Ni3(BO3)2 (Pnnm): theory against experiment

Volume
- experiment: 9.07 Å³/atom (diffraction)
- calculated, r2SCANh: 9.01 Å³/atom
- calculated, B3LYP: 9.37 Å³/atom
- calculated, BLYP: 9.65 Å³/atom
- calculated, DFT (r2SCAN): 9.04 Å³/atom
- calculated, hybrid DFT (HSE06): 9.1 Å³/atom
- calculated, r2SCAN+D4: 9.02 Å³/atom
- calculated, r2SCAN+U: 9.13 Å³/atom
- calculated, PBE0: 9.09 Å³/atom
- calculated, DFT-PBEsol: 8.86 Å³/atom
- calculated, r2SCAN+rVV10: 8.95 Å³/atom
- calculated, DFT-PBE: 9.29 Å³/atom
- calculated, DFT (LDA): 8.51 Å³/atom
- calculated, revPBE: 9.55 Å³/atom
- calculated, HSEsol: 8.81 Å³/atom

Curie-Weiss temperature
- experiment: -5 K (kotoite, polycrystal, magnetic susceptibility)
- calculated, r2SCAN+U: 2.5 K

Néel temperature
- experiment: 46 K (by magnetisation measurements, on a single crystal)
- calculated, r2SCAN+U: 25 K